r2SCAN meta-GGA run on AlGaN2 [P3m1], -2.4% biaxial strain in the (11-20) plane finished: volume = 10.5 Å³ per atom
r2SCAN meta-GGA run on Al2GaInO6 [Cm], -1% biaxial strain in the (010) plane finished: volume = 10.7 Å³ per atom
PET-OMAD-S (machine-learned potential) run on Ga2CaP2 [P6_3/mmc] finished: volume = 20.5 Å³ per atom
DFT (PBE) run on ZnPb2S2Te [I4mm], at 1.5 GPa finished: volume = 28.0 Å³ per atom
PBE+D3(BJ) run on InNaCl4 [C2/m] finished: volume = 25.5 Å³ per atom
WC run on AlInScN3 [P3m1], -1% biaxial strain in the (0001) plane finished: volume = 10.6 Å³ per atom
RPBE run on GaCoCr2 [Fm-3m], at 4.5 GPa finished: volume = 12.8 Å³ per atom
DFT (PBEsol) run on Zn3O4 [Fd-3m], +2.4% biaxial strain in the (111) plane finished: volume = 10.9 Å³ per atom
GFN1-xTB (tight binding) run on Sn2Ge3Si3 [Pm], -2.4% biaxial strain in the (001) plane (remark: doubtful: this method may have relaxed the cell to another structure than the given one) finished: volume = 24.1 Å³ per atom
DFT (PBE) run on FeMn [P4/mmm] (remark: doubtful) finished: volume = 10.5 Å³ per atom
SevenNet-0 (machine-learned potential) run on Pb2Zr2SrBa3O12 [I4mm] finished: volume = 15.7 Å³ per atom
MACE-MPA-0+D3(BJ) (machine-learned potential) run on Zn4Mg2Se3Te3 [P3m1] finished: volume = 26.8 Å³ per atom
PET-OMat-S (machine-learned potential) run on SnSi2Ge3 [Cc] finished: volume = 24.2 Å³ per atom
PBE+D3(BJ) run on BiI3 [P-31m] finished: volume = 42.3 Å³ per atom; vs experimental value: BiI3 (R-3): volume = 42.23 Å³/atom (diffraction)
DFT-LDA run on Ta2TiZrSi2 [Amm2], at 3 GPa finished: volume = 15.9 Å³ per atom
GFN1-xTB (tight binding) run on PtCo3Si8 [Cmmm], at 4 GPa finished: volume = 14.2 Å³ per atom